crystal & space group & case & theory & remark & result & measured \\
\hline
Cd3Zn4Se7 & R3m & -2% biaxial strain in the (0001) plane & hybrid DFT (HSE06) & without LO-TO splitting & highest Γ-point phonon frequency 245 cm-1 & - \\
RhHfSi2 & Pmn21, #31 & - & DFT (r2SCAN) & - & cell volume per atom 14.9 Å³/atom & - \\
InCsBr3 & Imm2, #44 & (001) biaxial strain, ε = -4.5% & hybrid DFT (HSE06) & - & theoretical bandgap 3.56 eV & - \\
Mg4CsAs3 & P4/mmm, #123 & - & DFT-PBEsol & - & electron effective mass m* 0.34 m0 & - \\
Pb2CGe & P-4m2, #115 & - & DFT (LDA) & doubtful: it includes the strain energy of another functional's geometry & formation energy per atom 1.00 eV/atom & - \\
germanium & P21/m, #11 & - & PET-OMat-S (machine-learned potential) & - & cell volume per atom 24.8 Å³/atom & Ge (Fd-3m): volume = 22.63 Å³/atom (298 K, diffraction) \\
In4As3P & Cm, #8 & - & hybrid DFT (HSE06) & - & theoretical direct gap E_g,dir 0.641 eV & - \\
Al2GaIn2N5 & R3m, #160 & - & DFT (LDA) & doubtful: it includes the strain energy of another functional's geometry & formation energy per atom -0.84 eV/atom & - \\
RhCoTa & C2/m, #12 & - & hybrid DFT (HSE06) & - & bulk modulus K 269 GPa & - \\
Al4PAs2Sb & I-42m & - & DFT (LDA) & - & theoretical bandgap 1.09 eV & - \\
CuIr2Ta & P4/mmm, #123 & - & DFT-PBEsol & - & theoretical bandgap 0.00 eV & - \\
AuCuLa2 & Amm2, #38 & - & BEEF-vdW & - & formation energy per atom -0.50 eV/atom & - \\
SnRhV & F-43m, #216 & - & SCAN & - & theoretical bandgap 0.69 eV & - \\
Cd2PbS2Te & P3m1 & - & PET-OMat-S (machine-learned potential) & - & stiffness matrix element C11 47.45 GPa; stiffness matrix element C12 34.52 GPa; stiffness matrix element C13 29.57 GPa; stiffness matrix element C33 60.55 GPa; stiffness matrix element C44 -3.33 GPa & - \\
defect stannite zinc thiogallate & - & - & hybrid DFT (HSE06) & - & ρ 3.746 g cm⁻³; mean nearest-neighbor separation 2.303 Å; lattice constant a 5.205 Å; cell length c 10.90 Å; mean S–neighbor distance (3 nearest neighbors) 2.312 Å & a = 5.297 Å (tetragonal, powder, XRD); ZnGa2S4 (phase not stated): density = 3.8 g/cm³ (structure assignment uncertain) \\
SnSr2F8 & C2/m, #12 & - & MS2 & doubtful & orientationally averaged effective hole mass (harmonic average) 2.704 m0 & - \\
AuIn2 & I4/mcm & - & WC & - & cell volume per atom 22.1 Å³/atom & AuIn2 (Fm-3m): volume = 22.91 Å³/atom (diffraction) \\
CaGe3S4 & Pm & -1.2% biaxial strain in the (010) plane & rVV10 & - & lattice constant a 4.032 Å; cell parameter along the b axis 3.917 Å; cell length c 11.19 Å; ρ 3.631 g cm⁻³; mean nearest-neighbor separation 2.568 Å; distance from germanium to the closest atom in its first coordination shell 2.497 Å & - \\
Mn3Mg3Se4Te2 & P3m1, #156 & using the Mg3Zn3Se4Te2 cell parameters & PET-OMat-S (machine-learned potential) & - & lowest zone-center optical phonon frequency (negative if imaginary) 18.85 cm-1 & - \\
B3PAsSb & P3m1, #156 & external pressure of 2 GPa & DFT (r2SCAN) & - & lowest zone-center optical phonon frequency (negative if imaginary) 107.5 cm-1; κ_l,avg (300 K) 200.7 W/(m·K); lattice thermal conductivity perpendicular to the c axis at 300 K 245.9 W/(m·K); c-axis lattice thermal conductivity at 300 K 110.4 W/(m·K); average lattice thermal conductivity of the isotopically pure crystal at 300 K 235.5 W/(m·K) & - \\
Hf2MoC3 & P-3m1 & - & PET-OMat-S (machine-learned potential) & - & Voigt–Reuss–Hill shear modulus 182.3 GPa; Hill Young's modulus E_H 445.8 GPa; stiffness matrix element C11 501.1 GPa; stiffness matrix element C12 140.2 GPa; stiffness matrix element C13 161.1 GPa; stiffness matrix element C33 483.5 GPa & - \\
Mg4RbSb3 & R-3m, #166 & - & DFT-PBEsol & - & elastic-constant Debye temperature T_D 237.0 K & - \\
In4P3As & P3m1 & - & PBEsol+D3 & - & orientationally averaged effective hole mass (harmonic average) 0.116 m0; Voigt–Reuss–Hill shear modulus 29.75 GPa; Hill Young's modulus E_H 77.72 GPa; stiffness matrix element C11 109.4 GPa; stiffness matrix element C12 49.91 GPa & - \\
MgRb2I4 & I4/mmm, #139 & - & r²SCAN+D3(BJ)-ATM & - & cell volume per atom 43.0 Å³/atom & - \\
Al2NiAgTi2 & P-6m2, #187 & - & DFT-PBEsol & - & lowest zone-center optical phonon frequency (negative if imaginary) 92.31 cm-1 & - \\
PoGa2S4 & I4/m, #87 & (001) biaxial strain, ε = +2.4% & RS-DDH & - & theoretical bandgap 2.73 eV & - \\
ZnMgCdSSe2 & Cc, #9 & -1.5% [010] uniaxial strain & hybrid DFT (HSE06) & - & theoretical direct gap E_g,dir 2.693 eV & - \\
Sn2Ge4SiC & Fmm2 & - & DFT-PBEsol & - & density of states within about 0.4 eV of the Fermi energy 0.095 states/eV per atom; Voigt–Reuss–Hill shear modulus 46.45 GPa; Hill Young's modulus E_H 115.7 GPa; Γ-point frequency of the computational cell's topmost phonon branch 548.3 cm-1; ν_VRH 0.246; H_V (empirical estimate) 7.014 GPa & - \\
CaSrGe2Se4 & P2/m, #10 & (001) biaxial strain, ε = -2.4% & DFT (r2SCAN) & - & strain energy 8.390 meV atom⁻¹; average of the two in-plane principal stresses (tension taken as positive) -2.243 GPa & - \\
TiHfSi4 & C2/m, #12 & - & HISS & - & cell volume per atom 14.8 Å³/atom & - \\
PtTiSi & P63mc, #186 & - & DFT-PBEsol & without LO-TO splitting & highest Γ-point phonon frequency 344 cm-1 & - \\
Al2Ag2Mg & C2/m, #12 & external pressure of 3 GPa & SCAN+rVV10 & - & cell volume per atom 16.5 Å³/atom & - \\